Simulation summary

LAK gives Mg$_2$TiGeO$_6$ (space group R3, #146) an effective mass of electrons of 1.66 mₑ.

LAK gives a sheet of MgCl2 an in-plane ⟨Y$_{2D}$⟩ of 42.29 N/m.

PET-OMAD-S (machine-learned potential) predicts that antiperovskite Ca$_3$PbO (space group Pm$\bar{3}$m, #221) (under 1 GPa pressure) has a polycrystalline longitudinal sound velocity of 4.870 km s⁻¹, a transverse sound velocity v$_t$ of the polycrystalline aggregate of 2.988 km s⁻¹ and a Debye temperature derived from elastic moduli of 352.0 K.

GGA-PBE predicts that TiPdSi$_4$ (space group F222, #22) (under 20 GPa pressure) has a density of electronic states g(E) within roughly 0.2 eV on either side of the Fermi level of 0.534 states/eV per atom.

GGA-PBEsol predicts that SnGeSi$_2$O$_8$ (space group Imm2, #44) has a harmonic average of the effective mass of holes over crystal directions of 1.321 mₑ.

LDA gives GaAl3B2As6 (space group Cm) (-1.5% biaxial strain in the (001) plane) an effective mass of electrons of 0.22 mₑ.

GLLB-SC gives Cd$_5$MgS$_6$ (space group Cm, #8) a calculated direct gap E$_g$,dir of 2.818 eV.

GGA-PBEsol predicts that HfTiO$_4$ (space group I$\bar{4}$m2, #119) (+1% uniaxial deformation along [001]) has a min. optical phonon freq. at Γ (imag. as negative) of -90.20 cm-1.

GGA-PBE predicts that YLuRu$_6$C$_4$ (space group P6/mmm, #191) has a calculated bandgap of 0.0 eV.

GFN1-xTB (tight binding) gives InGaAlP3 (space group Cm) (-0.5% uniaxial strain along [010]) an average volume per atom of 23 Å^3/atom.

LDA gives Ga$_8$Te$_2$Se$_3$S$_3$ (space group P3m1, #156) a calculated direct gap E$_g$,dir of 0.469 eV.

GGA-PBEsol predicts that TaNbC$_2$ (space group P$\bar{6}$m2, #187) (biaxially strained by +0.75% in the (10$\bar{1}$0) plane) has an average volume per atom of 11 Å^3/atom.

PET-MAD-S 1.6+D3(BJ) (machine-learned potential) predicts that InAlN$_2$ (space group R$\bar{3}$m, #166) has a formation enthalpy of -0.6 eV per atom.

GGA-PBE predicts that TiIn$_3$N$_4$ (space group Pm$\bar{3}$m, #221) has a formation enthalpy of 0.0 eV per atom.

GGA-PBEsol gives Cd2SnGeO6 (space group R3) (remark: doubtful) a harmonic average of the effective mass of holes over crystal directions of 2.446 mₑ.

HSEsol gives CrHf$_4$NbN$_6$ (space group P$\bar{3}$m1, #164) (-1.2% uniaxial deformation along [0001]) a maximum atom-resolved spin moment of 2.360 Bohr magnetons.

GGA-PBEsol gives cubic Ag$_2$O a min. optical phonon freq. at Γ (imag. as negative) of 41.73 cm-1.

HSE06@PBE predicts that WMoO$_6$ (space group P2$_1$, #4) (strained +2.25% in shear between [100] and [010]) has a calculated direct gap E$_g$,dir of 2.944 eV.

GGA-PBEsol gives BaPbTi$_2$O$_6$ (space group Imm2, #44) a ρ of 7.060 g/cm³, a nearest-neighbor distance averaged over all atoms of 2.026 angstrom, a lattice parameter a of 5.638 angstrom, a lattice constant b of 7.855 angstrom, a lattice parameter c of 5.696 angstrom and a mean distance between the lead site and the 12 closest atoms of 2.828 angstrom.

r²SCAN gives cristobalite-type BAsO$_4$ (space group I$\bar{4}$, #82) a formation enthalpy of -1.8 eV per atom.

GGA-PBEsol gives Co (space group Fm$\bar{3}$m, #225) a stiffness matrix element C44 of 165.9 GPa, a maximum atom-resolved spin moment of 1.670 Bohr magnetons, a transverse sound velocity v$_t$ of the polycrystalline aggregate of 3.519 km s⁻¹ and a Debye temperature derived from elastic moduli of 535.3 K. In experiments on it, the C44 is 92 GPa (298 K) and the Debye temperature is 410 K (cubic). In experiments on Co (cubic close-packed (fcc), nanocrystalline, Fm-3m), the ordered moment is 1.8 μB (film, 21.6 nm, for Co, 300 K, SQUID magnetometry). In experiments on Co (hcp, P63/mmc), the transverse speed of sound is 3037 m/s (polycrystal).

PBE+D3 gives ZnGa$_2$Te$_4$ (space group Aem2, #39) an average volume per atom of 30 Å^3/atom.

LDA predicts that Pd$_3$Ni (space group C2/c, #15) has a density of electronic states g(E) within roughly 0.2 eV on either side of the Fermi level of 1.650 states/eV per atom, a spin polarisation in the vicinity of the Fermi level of -56.53 % and a maximum atom-resolved spin moment of 0.901 Bohr magnetons.

GGA-PBEsol gives Ca$_2$BiNbO$_6$ (space group Amm2, #38) an average volume per atom of 21 Å^3/atom.